Hf2Ti5N7 in Immm, No. 71 by PET-OMAD-S (machine-learned potential) -> ΔEf -1.9 eV atom⁻¹
ordered Hf0.25Ti0.25Zr0.5O2 in I-42m, No. 121, (001)-plane biaxial strain: +0.75% by r2SCAN -> relative change in the (001) interplanar spacing -0.453 %
Bi2Te2S in R-3m, No. 166, (0001)-plane biaxial strain: +1.2% by PET-OMAD-S+D3(BJ) (machine-learned potential) -> volume per atom 29 Å3/atom [lab value: unstrained Bi2Te2S (R-3m): volume 32.29 Å³/atom (diffraction)]
CsAu3AsCl in P3m1, No. 156, keeping the CsAu3PCl lattice by HSE06@PBE -> calculated direct gap Eg,dir 1.215 eV
TiF2Br2 in Cmmm, No. 65, (010)-plane biaxial strain: -1% by PBE+D3(BJ) -> calculated direct gap Eg,dir 0.619 eV
ordered Mg0.5Zn0.5O in P3m1, No. 156 by PBEsol -> calculated direct gap Eg,dir 1.693 eV [lab value: Mg0.5Zn0.5O (alloy, P63mc): band gap 4.5 eV (film)]
ordered CdS0.2Te0.8 in R3m, No. 160 by PBEsol -> volume per atom 32 Å3/atom
LuSBr in Pmmn, No. 59 by rev-vdW-DF2 -> average electron effective mass 0.60 m0